First-principles data

When Co1 Ga1 O6 Sr1 (space group P312) is calculated with PBEsol (remark: doubtful: two programs disagree under PBEsol), the net moment is 0.44 μB/atom.

We ran LDA on Co5 Fe1 Li2 (space group I4/mmm) (at the lattice parameters of FeCo5Zn2) and found that its net moment is 1.19 μB/atom.

We ran r2SCAN+D3(BJ) on Al2 Cd1 O6 Sn1 (space group P-3m1) (biaxially strained by -2% in the (0001) plane) and found that its energy relative to the unstrained cell is 7.329 meV/atom and its mean in-plane stress, positive in tension is -5.594 GPa.

When Ge1 Hg1 Se1 (space group P3m1) is calculated with mBEEF (remark: doubtful: it includes the strain energy of another functional's geometry), the energy of formation is -0.03 eV/atom.

When rock-salt GaTe (space group Fm-3m) (-0.75% uniaxial strain along [001]) is calculated with MACE-MPA-0 (machine-learned potential), the volume is 25.9 Å³/atom. Experiment gives unstrained GaTe (C2/m) a volume of 29.94 Å³/atom (diffraction).

We ran rVV10 on C6H10INPbS2 (space group P-1) and found that its energy of formation is -0.24 eV/atom.

We ran PBEsol+DMFT on Al2 Ru1 (space group I4/mmm) and found that its largest lasting moment of a d shell in the paramagnet is 0.063 μB, its largest instantaneous moment of a d shell is 1.383 μB and its mass enhancement of the quasiparticles is 1.097.

We ran PET-OMat-S (machine-learned potential) on antiperovskite La3InN (biaxially strained by +3% in the (001) plane) and found that its lowest optical phonon at the zone centre (negative if imaginary) is 69.61 cm⁻¹.

When YCuO3 (space group Pbcm) is calculated with LAK, the computed band gap is 1.38 eV.

We ran PBEsol on Ga1 La3 Ru1 (space group Fmmm) and found that its density of states within about 0.2 eV of the Fermi level is 0.746 states/eV per atom.

When Cl5 Mn1 Sc1 (space group C2/c) (moments aligned ↑↑↓↓) is calculated with BEEF-vdW, the largest spin moment on one atom is 4.414 μB and the energy relative to the parallel start is -1.188 meV per Mn atom.

We ran MACE-MPA-0+D3(BJ) (machine-learned potential) on Mo3 Se8 W1 (space group R3m) and found that its volume is 20.4 Å³/atom.